First-principles data

We ran PBEsol0 on BiBrCa4Te2 (I4/mmm) (at 1 GPa) and found that its minimum optical phonon frequency ω_min at the Γ point (imaginary modes negative) is 51.40 cm^-1.
When MoP (P-6m2) is calculated with HSE03 (remark: without LO-TO splitting), the top zone-centre optical mode is 419 cm^-1. In experiments on MoP (P-6m2), the highest zone-centre phonon is 409 cm⁻¹ (single crystal, Raman at room temperature).